DFT (PBEsol) predicts that Ba2AuIn3 (Cm) (+3% biaxial strain in the (001) plane, other dimensions held) (remark: without LO-TO splitting) has a highest optical phonon frequency at Γ of 123 1/cm.
DFT-LDA gives Sb2S5 (C2/c) (remark: without LO-TO splitting) a highest optical phonon frequency at Γ of 328 1/cm.
r2SCAN+rVV10 predicts that WTiSe3Te (P3m1, no. 156) has an enthalpy of formation of -0.72 eV atom⁻¹.
PET-OMAD-S (machine-learned potential) predicts that NbMo7 (Cmmm, no. 65) (remark: without LO-TO splitting) has a highest optical phonon frequency at Γ of 260 1/cm.
DFT (PBEsol) predicts that ZnGePAs (R3m, no. 160) has a density of states within about 0.2 eV of the Fermi energy of 0.082 states/eV per atom, a VRH shear modulus G of 37.13 GPa, an isotropic Young's modulus in the Voigt–Reuss–Hill (VRH) scheme of 94.75 GPa, a single-crystal elastic constant C11 of 132.7 GPa, a single-crystal elastic constant C12 of 57.95 GPa and a single-crystal elastic constant C13 of 30.61 GPa.
DFT (PBEsol) predicts that Y2PtP (Amm2, no. 38) has an electron-phonon resistivity at 300 K of 31.3 μΩ-cm.
DFT (PBEsol) gives Mg4GeSe5 (I4/m, no. 87) (+0.5% biaxial strain in the (001) plane) (remark: without LO-TO splitting) a highest optical phonon frequency at Γ of 227 1/cm.
SCAN+rVV10 gives Sb4AlP4As (I-4m2, no. 119) an enthalpy of formation of 0.23 eV atom⁻¹.
vdW-DF2 gives CsLiSO4 (F-43m) (remark: doubtful) a hole effective mass m_h* harmonically averaged over directions of 2.997 mₑ.
HISS gives CN (Pnnm, no. 58) (-3% biaxial strain in the (010) plane) a lowest zone-center optical phonon frequency (negative if imaginary) of 366.2 1/cm.
r2SCAN meta-GGA predicts that Cs4Cu3AgPo4 (I-42m) has a highest phonon frequency at q = 0 for the cell used in the calculation of 101.7 1/cm.
MACE-MPA-0 (machine-learned potential) gives Li2CdSnTe2Se2 (Fmm2) a transverse elastic wave velocity in the polycrystal of 1.595 km s⁻¹ and a Debye temperature Θ_D from the average sound velocity of 170.5 K.
DFT (PBEsol) gives Hf2Pd (I4/mmm, no. 139) a calculated density of 13.70 g/cc, a mean nearest-neighbor separation of 2.846 Å, a lattice parameter a of 3.255 Å, a unit-cell edge length c of 10.60 Å and an average distance from the Hf site to its 14 nearest neighbors of 3.103 Å. As measured, it has a = 3.251, c = 11.061 Å (diffraction).
DFT (PBEsol) predicts that Si2Se3O (C2) has a transverse elastic wave velocity in the polycrystal of 2.322 km s⁻¹ and a Debye temperature Θ_D from the average sound velocity of 267.4 K.
HSEsol gives Ba2FeInO6 (Fm-3m, no. 225) (remark: not the ground state; doubtful) a calculated electronic band gap of 0.49 eV.
DFT-LDA predicts that LaIn2BiTe2S2 (P2/m, no. 10) (remark: doubtful: it includes the strain energy of another functional's geometry) has an E_mix (ref. LaIn2BiTe4 and LaIn2BiS4, both P2/m) of 31.76 meV atom⁻¹.
MACE-MPA-0 (machine-learned potential) gives CdZrSeO6 (P312, no. 149) (on the lattice of CdTiSeO6) a lowest zone-center optical phonon frequency (negative if imaginary) of -86.53 1/cm.
HSE06 hybrid DFT gives Ga3AlP2Sb2 (Cmm2, no. 35) a lattice parameter a of 8.195 Å, a b of 8.198 Å, a unit-cell edge length c of 5.825 Å, a calculated density of 4.596 g/cc, a mean nearest-neighbor separation of 2.470 Å and a shortest bond length from P to its first coordination sphere of 2.419 Å.
DFT (PBEsol) predicts that MgPt6Si (P4/mmm, no. 123) has a lowest zone-center optical phonon frequency (negative if imaginary) of 63.24 1/cm.
PET-MAD-S 1.6 (machine-learned potential) predicts that ordered Mg0.25Zn0.75S (P-43m, no. 215) has an enthalpy of formation of -1.18 eV atom⁻¹.
PET-OMat-S (machine-learned potential) gives LuMo2Si2 (I4/mmm, no. 139) a single-crystal elastic constant C11 of 136.9 GPa, a single-crystal elastic constant C12 of 183.4 GPa, a single-crystal elastic constant C13 of 117.0 GPa, a single-crystal elastic constant C33 of 284.8 GPa and a single-crystal elastic constant C44 of 35.81 GPa.
DFT-LDA gives Zr2VFe3 (R-3m, no. 166) (at 16 GPa) (remark: doubtful: it relaxed to a cell whose proportions differ from the given one's by over 8%) an atomic volume of 12.6 Å3/atom.
PBEsol+DMFT predicts that NiRhSi4 (P4/mmm, no. 123) has a largest paramagnetic-state d-shell local moment at long times of 0.021 Bohr magnetons, a largest equal-time local magnetic moment of any d shell of 1.123 Bohr magnetons and a mass enhancement factor of 1.030.
DFT (PBEsol) predicts that D023 Pd3In (-1% biaxial strain in the (100) plane) (remark: doubtful: the average over energy may be far from the value at the Fermi level itself, and can even change the other way) has a density of states within about 0.2 eV of the Fermi energy of 0.467 states/eV per atom.